Simulation summary

zircon-type ScVO4 [I41/amd] by DD-r2SCANH -> calculated bandgap energy 4.90 eV [measured: optical gap = 3.49 eV (77 K, lowest band of the luminescence excitation spectrum)]
ordered In$_{0.5}$Al$_{0.5}$P [Cm] by HSEsol -> calculated bandgap energy 2.39 eV [measured: In0.5Al0.5P (alloy, F-43m): smallest direct gap = 2.61 eV (film, 6e+17 carriers per cm³, p-type cladding layer in laser structure, photoreflectance)]
AuTeI [P21/c] by HSE06+D3 -> calculated bandgap energy 1.22 eV [measured: optical gap = 0.9 eV (approximate value, spectral reflectance)]
Tl$_2$Ag$_2$SnTe$_4$ [P2/c] by HSE06 -> calculated bandgap energy 0.36 eV